* Au$_{2}$CoFe$_{3}$ (space group P3m1): PET-OMat-S (machine-learned potential) (remark: without LO-TO splitting) highest Γ-point phonon frequency 235 cm⁻¹
* gamma-cuprous chloride: PET-OMat-S (machine-learned potential) (remark: without LO-TO splitting) highest Γ-point phonon frequency 135 cm⁻¹; vs observed: highest zone-centre phonon = 166 cm⁻¹ (4.2 K, inelastic neutron scattering)
* Zn2AsF (space group R3m): DFT-PBEsol (remark: without LO-TO splitting) highest Γ-point phonon frequency 343 cm⁻¹
* AlGaCO (space group P3m1), +2.4% uniaxial strain along [0001]: MACE-MPA-0 (machine-learned potential) (remark: doubtful: it relaxed to a cell whose proportions differ from the given one's by over 8%; without LO-TO splitting) highest Γ-point phonon frequency 650 cm⁻¹
* ordered Cd$_{0.5}$Zn$_{0.5}$Te (space group R3m): DFT-PBEsol (remark: without LO-TO splitting) highest Γ-point phonon frequency 176 cm⁻¹
* IrO2 (space group P42/mnm), +2% uniaxial strain along [001], other dimensions held: DFT (LDA) (remark: without LO-TO splitting) highest Γ-point phonon frequency 767 cm⁻¹; vs observed: unstrained IrO2 (rutile, P42/mnm): highest zone-centre phonon = 752 cm⁻¹ (Raman scattering)
* AuCu3-type Pt$_{3}$Y: DFT-PBEsol (remark: without LO-TO splitting) highest Γ-point phonon frequency 202 cm⁻¹
* RuSi2 (space group Fm-3m): PET-OMat-S (machine-learned potential) (remark: without LO-TO splitting) highest Γ-point phonon frequency 290 cm⁻¹
* CuAgNi$_{2}$ (space group Fm-3m): PET-OMat-S (machine-learned potential) (remark: without LO-TO splitting) highest Γ-point phonon frequency 233 cm⁻¹
* ZnHgCdSe$_{3}$ (space group Imm2): DFT-PBEsol (remark: without LO-TO splitting) highest Γ-point phonon frequency 202 cm⁻¹
* SrAsFeReO$_{6}$ (space group R3): PET-OMat-S (machine-learned potential) (remark: without LO-TO splitting) highest Γ-point phonon frequency 768 cm⁻¹
* scandium mononitride (ScN) (space group F-43m), on the lattice of InN: PET-OMat-S+D3(BJ) (machine-learned potential) (remark: without LO-TO splitting) highest Γ-point phonon frequency 423 cm⁻¹; vs observed: ScN (Fm-3m): highest zone-centre phonon = 340.7 cm⁻¹ (film, spectroscopic ellipsometry)
* B2 AlSc: MACE-MPA-0 (machine-learned potential) (remark: without LO-TO splitting) highest Γ-point phonon frequency 279 cm⁻¹
* 4H-silicon carbide: MEAM (force field) (remark: without LO-TO splitting) highest Γ-point phonon frequency 1205 cm⁻¹; vs observed: SiC (3-layer polytype, F-43m): highest zone-centre phonon = 795 cm⁻¹ (Raman)
* Al$_{4}$NPAs$_{2}$ (space group Cm): PET-OMat-S (machine-learned potential) (remark: without LO-TO splitting) highest Γ-point phonon frequency 619 cm⁻¹
* matlockite-type CaFCl, at 5 GPa: DFT-PBEsol (remark: without LO-TO splitting) highest Γ-point phonon frequency 366 cm⁻¹
* Al$_{3}$As$_{2}$Sb (space group Imm2), +1% uniaxial strain along [010]: DFT-PBEsol (remark: without LO-TO splitting) highest Γ-point phonon frequency 348 cm⁻¹
* germanium monoselenide (GeSe), sheet, +3% biaxial strain in its plane: DFT-PBEsol (remark: without LO-TO splitting) highest Γ-point phonon frequency 245 cm⁻¹
* ordered Hf$_{0.25}$Zr$_{0.75}$Si (space group Pmmm): PET-OMAD-S (machine-learned potential) (remark: without LO-TO splitting) highest Γ-point phonon frequency 346 cm⁻¹
* α-lithium metaaluminate: r²SCAN+D4 (remark: doubtful; without LO-TO splitting) highest Γ-point phonon frequency 743 cm⁻¹
* SnAl (space group P-6m2), -3% uniaxial strain along [0001]: PET-OMAD-S (machine-learned potential) (remark: without LO-TO splitting) highest Γ-point phonon frequency 233 cm⁻¹
* PbZrSr$_{2}$O$_{6}$ (space group P4/mmm): DFT-PBE (remark: without LO-TO splitting) highest Γ-point phonon frequency 717 cm⁻¹
* CsCl-type RuTi, +0.8% biaxial strain in the (110) plane: SevenNet-l3i5 (machine-learned potential) (remark: without LO-TO splitting) highest Γ-point phonon frequency 158 cm⁻¹
* Zn2AsBr (space group R3m): PET-OMAD-S (machine-learned potential) (remark: without LO-TO splitting) highest Γ-point phonon frequency 273 cm⁻¹